DFT results

At the PBEsol level, orthorhombic MgAlB$_{2}$C$_{2}$ (Pmm2, No. 25) shows an average volume per atom of 10.6 A^3/atom.
According to PBE, cubic intermetallic MnAu (Pm$\bar{3}$m, No. 221) (using the MnHg cell parameters) has an average distance from each atom to its closest neighbor of 2.866 Å and an average Au-site bond length (8 nearest neighbors) of 2.866 Å.
According to r²SCAN, tetragonal cesium sodium selenide CsNaSe (P4/nmm, No. 129) has an average volume per atom of 33.8 A^3/atom. Experiment gives CsNaSe (P4/nmm) a volume of 33.56 Å³/atom (diffraction).
At the BLYP level, cubic NiSiC (F$\bar{4}$3m, No. 216) shows an average DOS within approximately ±0.2 eV of the Fermi level of 0.341 states/eV per atom and a mean carrier speed at the Fermi energy of 5.171 10⁵ m/s.
At the PBEsol level, orthorhombic intermetallic SrHf$_{7}$ (Pmm2, No. 25) ((001) in-plane biaxial strain of +2.25%) shows a cell parameter a of 3.262 Å, a b-axis lattice constant of 10.48 Å, a cell parameter along the c axis of 5.571 Å, a calculated density of 11.65 g/cm³, an average distance from each atom to its closest neighbor of 3.118 Å and a minimum distance from Hf to its nearest neighbors of 3.053 Å.
According to HSE06, monoclinic ordered GeS$_{0.5}$Te$_{0.5}$ (Cm, No. 8) (under uniaxial strain of -2.4% in the [100] direction) has a calculated band-gap energy of 0.90 eV.
At the PBEsol level, cubic tin oxide SnO$_{2}$ (Fd$\bar{3}$m, No. 227) (remark: doubtful) shows a minimum optical phonon frequency ω$_{min}$ at the Γ point (imaginary modes negative) of -124.8 cm^-1.
At the MACE-MPA-0 (machine-learned potential) level, orthorhombic ordered Ta$_{1.5}$Nb$_{1.5}$Ga (Pmm2, No. 25) shows an average volume per atom of 17.1 A^3/atom.
At the PET-MAD-S 1.6+D3(BJ) (machine-learned potential) level, InGaS3 (Cm) (-0.75% biaxial strain in the (010) plane) shows an E$_{strain}$ of 0.959 meV per atom and a direction-averaged in-plane stress σ$_{ip}$ (positive for tension) of -0.982 GPa.
According to PBE, rhombohedral intermetallic Fe$_{5}$Ni (R$\bar{3}$m, No. 166) ((11$\bar{2}$0) in-plane biaxial strain of +1.6%) has a calculated band-gap energy of 0.00 eV.
At the HSE06@PBE level, rhombohedral lead mercury sulfide PbHgS$_{2}$ (R3m, No. 160) shows a calculated band-gap energy of 1.54 eV.
At the HSE06+D3(BJ) level, tetragonal Bi$_{2}$O$_{2}$Se (I4/mmm, No. 139) shows a calculated band-gap energy of 1.16 eV.
At the HSE06@PBE level, K2NiF4-type Ca$_{2}$SiO$_{4}$ (I4/mmm, No. 139) ((110) in-plane biaxial strain of +2%) shows a calculated lowest direct bandgap of 7.093 eV.
According to PBE, LuScF6 (P-3m1) (remark: doubtful) has an electron effective mass m* of 7.37 m_0.
According to PBEsol, hexagonal intermetallic SrInSn (P6$_{3}$/mmc, No. 194) has an elastic constant C$_{44}$ of 30.44 GPa, a Poisson's ratio (Voigt–Reuss–Hill average) of 0.245, a longitudinal wave velocity of the polycrystalline aggregate of 3.407 km s⁻¹, a v$_{t}$ (polycrystal) of 1.980 km s⁻¹ and a Debye temperature from elastic constants of 209.6 K.
According to PBEsol, orthorhombic In$_{5}$Sb$_{4}$Bi (Imm2, No. 44) has an average volume per atom of 35.3 A^3/atom.